Calculated properties

Within r2SCAN meta-GGA, the neutral oxygen vacancy (V_O) (next to 2 Co) in TaCo₂LaBa₂O₈ (#123) (28-site supercell, all Δμ = 0 relative to the elemental phases) is found to have a defect formation energy of 4.62 eV.
The (001) facet of Ag₅Pd₄ (#139) (4.0 Å thin film) was studied in DFT (PBEsol), where its surface energy equals 1.49 J/m².
Lutetium at the yttrium position (Lu_Y) (15-fold site) in Y₅Sb₃ (#193) (1/20 substitution) was studied in r2SCAN meta-GGA, where its substitution energy equals 0.38 eV.
Au (Im-3m) was studied in r2SCAN meta-GGA, where its volume equals 17.6 Å³ per atom. In the lab, Au (Fm-3m) shows a volume of 16.96 Å³/atom (diffraction).
The neutral palladium vacancy (V_Pd) in PdMoTi₂ (#225) (32-site supercell, all Δμ = 0 relative to the elemental phases) was studied in r2SCAN meta-GGA, where its defect formation energy equals 3.58 eV.
ordered Cd₀.₅Zn₀.₅SiAs₂ (#82) was studied in HLE16 (remark: doubtful), where its mean electronic relative permittivity equals 10.22 and its long-wavelength refractive index (mean over directions) equals 3.197.
The (100) facet of V₂BiYO₈ (#119) (3.6 Å thin film) was studied in SOGGA (remark: doubtful: it includes the strain energy of another functional's geometry), where its surface energy equals 0.52 J/m².
CaHBr2 (P-1) was studied in DFT-LDA, where its theoretical widest gap near the Fermi level equals 4.865 eV and its theoretical gap between filled and empty levels equals 4.865 eV.
An atomically thin sheet of alpha-ZrI₂ (#11) (number of layers: 4) was studied in r2SCAN meta-GGA, where its theoretical smallest direct gap equals 0.462 eV. Experiment gives bulk ZrI2 (α (β-MoTe2 type), P21/m) a band gap of 0.1 eV (approximate, electrical).
Within rev-vdW-DF2, Sn2SSe (Pmc21) is found to have a volume of 26.1 Å³ per atom.
Within r2SCAN meta-GGA, Pd₂B (#58) is found to have a lattice constant a of 4.715 Å, a lattice constant b of 5.123 Å and a lattice constant c of 3.152 Å. Experimentally, it has a = 4.692, b = 5.127, c = 3.11 Å (diffraction, on the paper's own axes).
The (110) facet of PtLa (#225) (4.2 Å thin film) was studied in sX-LDA, where its theoretical band gap equals 0.00 eV. Experiment gives bulk PtLa (Cmcm) a band gap of 0 eV (a metal, no gap).